orthorhombic ordered W0.5Mo0.5 [Cmmm, no. 65]; GGA-PBE (remark: without LO-TO splitting); highest Γ-point phonon frequency 242 cm-1
tetragonal MnCo3Fe4 [P4/mmm, no. 123]; MACE-MPA-0 (machine-learned potential) (remark: without LO-TO splitting); highest Γ-point phonon frequency 243 cm-1
monoclinic ordered W0.5Mo0.5Si2 [C2/m, no. 12], +3% uniaxial strain along [001]; GGA-PBEsol; maximum distance from Mo to its first-shell neighbors 2.622 Å; average lateral strain -0.569 %
CoPtGeSi [P21], +2.4% uniaxial strain along [100]; GGA-PBE; electronic DOS in a window of about ±0.2 eV centered on the Fermi energy 0.550 states/eV per atom; strain energy Es 1.371 meV atom⁻¹; longitudinal stress in uniaxial tension (+) or compression (−) 1.047 GPa
trigonal Bi2LaLi3 [P-3m1, no. 164], -2% biaxial strain in the (0001) plane; r2SCAN+D3(BJ)-ATM; theoretical band gap 0.34 eV
hexagonal K3ClBr2 [P-6m2, no. 187], P-6m2 order with 19% unlike pairs; PBE+D3(BJ) (remark: doubtful: it includes the strain energy of another functional's geometry); total energy minus that of the P-6m2 configuration in which 38% of pairs are unlike 1.563 meV atom⁻¹
hexagonal ZrGa [P-6m2, no. 187]; GGA-PBE; electronic DOS in a window of about ±0.2 eV centered on the Fermi energy 1.218 states/eV per atom; mean carrier speed at the Fermi energy 3.285 10⁵ m/s
cubic lead metasilicate [Pm-3m, no. 221], +1.6% biaxial strain in the (111) plane; GGA-PBE; atomic volume 10.8 A^3/atom; vs lab value: unstrained PbSiO3 (P2/c): volume = 14.79 Å³/atom (diffraction)